Computed values

At the PBEsol level, the point defect V(Be)^{0} in K4BeAs2 (R-3m) (relative to the pure elements, supercell of 49 atoms) shows a formation energy of 1.12 eV. According to HSE06, the point defect Sb(Sc) in scheelite-type scandium vanadate (sublattice concentration 1/4) has a unit-cell edge length a of 4.893 Å, a unit-cell edge length c of 10.88 Å, a ⟨d_NN⟩ (dopant site, 8-fold coordination) of 2.369 Å and a change in average atomic volume of 4.577 %. At the r2SCAN level, the (010) surface of SrCa5O6 (C2/m) (15.4 Å film) shows a theoretical minimum direct energy gap of 2.657 eV. At the LDA level, a (100)-oriented Pt2AuGa2 surface (P4/mbm) (7.4 Å thin film) (remark: doubtful: it includes the strain energy of another functional's geometry) shows a surface energy of 1.85 J/m^2. When In0.4Ga0.6N (alloy, P63mc) is measured, the band gap is 2.05 eV (film, optical transmission). According to mTASK, the point defect Cd(Ga) (site 2 of 2) in ordered In0.4Ga0.6N (Imm2) (sublattice concentration 1/9) (remark: doubtful: the moment doesn't fit the electron count, so bands are partly filled on this k-mesh) has a theoretical widest gap in the density of states around E_F of 0.961 eV and a theoretical gap between the highest occupied and lowest unoccupied levels of 0.000 eV. At the HSEsol level, the point defect Sn(In) (site 1 of 2) in FeRh4ZnIn2 (P4/mmm) (25% Sn substitution) shows an average DOS within approximately ±0.4 eV of the Fermi level of 0.218 states/eV per atom, a degree of spin polarisation around E_F of -13.56 %, a net μ_spin per cell of 9.336 Bohr magnetons and a largest local magnetic moment (spin contribution) of 3.699 Bohr magnetons. At the r2SCAN level, Ba2Pt6GaAs (R-3m) shows a volume of 21.9 Å3/atom. At the PBEsol level, a (110)-oriented Ca3Ir2B surface (C2/c) (12.2 Å thin film) shows a theoretical VBM–CBM gap of 0.00 eV.